r²SCAN run on Sn2ZrPb3O9 in Cmmm finished: volume = 13.9 Å³ per atom
PET-OMat-S (machine-learned potential) run on WSi2O6 in C222 finished: volume = 16.2 Å³ per atom
PBE run on NbKH3 in Pm-3m, +1% biaxial strain parallel to (111) finished: volume = 12.8 Å³ per atom
MACE-MPA-0 (machine-learned potential) run on In4AuNi7 in P-6m2 finished: volume = 15.0 Å³ per atom
PET-OMat-S (machine-learned potential) run on Fe3Pd2 in I4/mmm finished: volume = 13.5 Å³ per atom
rigid-ion Morse (force field) run on GeTi2O6 in C222 finished: volume = 18.5 Å³ per atom
PBE+U run on inverse trirutile WCr2O6 finished: volume = 11.0 Å³ per atom; vs measured: volume = 10.28 Å³/atom (diffraction)
r²SCAN run on Zr2TiGeO8 in Cm finished: volume = 13.1 Å³ per atom
PBE run on cubic GaAgCs2Br6 finished: volume = 33.1 Å³ per atom
SCAN run on La2YLuO6 in P3m1 finished: volume = 14.7 Å³ per atom
PBEsol run on AlGaInN3 in Cm, +3% biaxial strain parallel to (001) finished: volume = 12.8 Å³ per atom
PBE run on Ag2LiGe in Fm-3m finished: volume = 16.7 Å³ per atom; vs measured: volume = 15.82 Å³/atom (diffraction)
LDA run on InAl2Ga3N3P3 in P31m, +3% biaxial strain parallel to (11-20) finished: volume = 16.2 Å³ per atom
r²SCAN run on SnMgS3 in P1 finished: volume = 22.1 Å³ per atom
GFN1-xTB (tight binding) run on NbS2 (niobium(IV) sulfide) in P-3m1 finished: volume = 15.3 Å³ per atom
PBE run on V5O12 in C2 finished: volume = 14.5 Å³ per atom